Computed values

1. NaRhAs [P21/c]: PBEsol mass density 6.02 g/cm³, density of states at the Fermi energy 0.04 per eV per atom
2. portlandite (hydrated lime): HSE06 cell volume per atom 11.2 Å³ per atom [lab value: volume 10.97 Å³/atom (298 K, diffraction)]